{"compound": "BiO₄Ta", "space_group": "No. 52", "lab value": "a = 5.638, b = 11.773, c = 4.961 Å (diffraction, on the paper's own axes)", "method": "optB86b-vdW", "lattice constant a [Å]": 5.679, "lattice constant b [Å]": 11.788, "lattice constant c [Å]": 4.989}
{"compound": "NNd", "space_group": "No. 225", "system": "with r2SCAN cell and atomic positions", "method": "r2SCAN0", "remark": "4f levels left out", "calculated least direct gap [eV]": 1.56}
{"compound": "BH₄K", "space_group": "No. 137", "lab value": "BH4K (Fm-3m): formation enthalpy -0.3928 eV/atom (298 K)", "method": "B3LYP", "formation energy [eV/atom]": -0.48}
{"compound": "rutile F₂Ni", "lab value": "C33 220.8 GPa (300 K, ultrasonic pulse superposition), C44 46.5 GPa (300 K, ultrasonic pulse superposition), C66 99.4 GPa (300 K, ultrasonic pulse superposition)", "method": "r2SCAN+rVV10", "elastic constant C33 [GPa]": 228, "elastic constant C44 [GPa]": 44.2, "elastic constant C66 [GPa]": 108}
{"compound": "HoMnO3", "space_group": "P63cm", "lab value": "volume 12.43 Å³/atom (diffraction)", "method": "BEEF-vdW", "volume [Å³/atom]": 12.7}
{"compound": "Cu₂S₄SnTl₂", "space_group": "No. 72", "lab value": "a = 5.379, b = 11.268, c = 13.413 Å (175 K, diffraction, on the paper's own axes)", "method": "rev-vdW-DF2", "lattice constant a [Å]": 5.308, "lattice constant b [Å]": 11.421, "lattice constant c [Å]": 13.530}
{"compound": "inverse Heusler CoFe₂Ga", "method": "vdW-DF-cx", "formation energy [eV/atom]": -0.16}
{"compound": "spinel Co₃O₄", "lab value": "shear modulus 83.7 GPa (polycrystal, 295 K, resonant ultrasound spectroscopy), Young's modulus 219 GPa (polycrystal, 295 K, resonant ultrasound spectroscopy), Poisson's ratio 0.308 (polycrystal, 295 K, resonant ultrasound spectroscopy)", "method": "r2SCAN0", "isotropic shear modulus [GPa]": 96.0, "isotropic Young's modulus [GPa]": 251, "isotropic Poisson's ratio": 0.309, "elastic constant C11 [GPa]": 305, "elastic constant C12 [GPa]": 176, "elastic constant C13 [GPa]": 176}
{"compound": "B₂BaCuO₅", "space_group": "No. 5", "method": "BLYP", "electronic permittivity": 3.88}
{"compound": "ferberite (FeWO4)", "space_group": "P2/c", "lab value": "ordered moment 4.75 μB (for Fe, 30 K, neutron powder diffraction)", "method": "r²SCAN", "spin moment of Fe [μB]": 3.40}
{"compound": "chromite (Cr₂FeO₄)", "lab value": "shear modulus 104.9 GPa (chromite, spinel, single crystal, 298 K), C11 322.5 GPa (chromite, single crystal, 298 K), C12 143.7 GPa (chromite, single crystal, 298 K)", "method": "revPBE+D3", "remark": "D3 may have made this false", "isotropic shear modulus [GPa]": 55.0, "isotropic Young's modulus [GPa]": 150, "isotropic Poisson's ratio": 0.362, "elastic constant C11 [GPa]": 232, "elastic constant C12 [GPa]": 157, "elastic constant C13 [GPa]": 157}
{"compound": "C14 ScFe2", "space_group": "P63/mmc", "lab value": "ScFe2 (Fd-3m): volume 14.53 Å³/atom (diffraction)", "method": "PBEsol", "volume [Å³/atom]": 13.3}
{"compound": "BaO₁₁V₆", "space_group": "No. 194", "method": "rVV10", "net magnetic moment [μB/atom]": 0.56}
{"compound": "KTA (AsKO₅Ti)", "lab value": "a = 13.103, b = 6.558, c = 10.746 Å (293 K, diffraction, on the paper's own axes)", "method": "LDA", "lattice constant a [Å]": 12.959, "lattice constant b [Å]": 6.485, "lattice constant c [Å]": 10.663}
{"compound": "rock-salt CrN", "space_group": "No. 225", "lab value": "ordered moment 2.4 μB (for Cr, in the orthorhombic phase below the Néel point, by neutron diffraction)", "method": "BEEF-vdW", "spin moment of Cr [μB]": 2.19}
{"compound": "inverse spinel Fe₂NiO₄", "space_group": "No. 74", "method": "vdW-DF2", "calculated band gap [eV]": 0.00}
{"compound": "alpha-AsGaO₄", "method": "PBEsol", "bulk modulus [GPa]": 34}
{"compound": "GeP₄Rb₄S₁₂", "space_group": "No. 15", "method": "r²SCAN", "cohesive energy [eV per atom]": 3.46}
{"compound": "rock-salt YN", "space_group": "Fm-3m", "lab value": "smallest direct gap 1.45 eV (powder, optical absorption edge)", "method": "r2SCAN0", "calculated least direct gap [eV]": 2.49}
{"compound": "huebnerite MnO₄W", "method": "RPBE", "highest phonon at Γ with LO-TO splitting [cm⁻¹]": 806}
{"compound": "Se₅Th₂", "space_group": "No. 60", "method": "rVV10", "calculated band gap [eV]": 0.61}
{"compound": "CsCl-type LuPd", "method": "HSE06", "formation energy [eV/atom]": -1.00}
{"compound": "cubic RuSe₂", "lab value": "a = 5.921 Å (pyrite)", "method": "revPBE", "lattice constant a [Å]": 6.026}
{"compound": "orthorhombic BaBr2", "space_group": "Pnma", "method": "MS2", "calculated band gap [eV]": 4.80}